When TaMoCo4 (F-43m) is calculated with EAM (force field), the mean atomic volume is 13.0 A^3/atom.
When Rh2ZnGe3 (Fmm2) is calculated with DFT (PBE), the mean atomic volume is 16.1 A^3/atom.
Experimentally, CdSiO3 (P21/c) at ambient pressure has a volume of 12.62 Å³/atom (293 K, diffraction). When CdSiO3 (C2/c) (under 2 GPa pressure) is calculated with DFT (PBE), the mean atomic volume is 12.6 A^3/atom.
We ran PET-MAD-S 1.6 (machine-learned potential) on In3GaTe4 (I422) (-3% equibiaxial strain in (110)) and found that its mean atomic volume is 30.8 A^3/atom.
As measured, Mg2As2O7 (C2/m) has a volume of 11.77 Å³/atom (diffraction). When thortveitite-type Mg2As2O7 is calculated with revPBE+D3(BJ), the mean atomic volume is 12.2 A^3/atom.
We ran DFT-LDA on MoVS4 (P-6m2) (+0.5% equibiaxial strain in (0001)) and found that its mean atomic volume is 16.5 A^3/atom.
When C14 ZrMn2 (P63/mmc) is calculated with DFT (PBEsol), the mean atomic volume is 13.8 A^3/atom.
We ran DFT (PBE) on Hf3TaC4 (R-3m) and found that its mean atomic volume is 12.2 A^3/atom.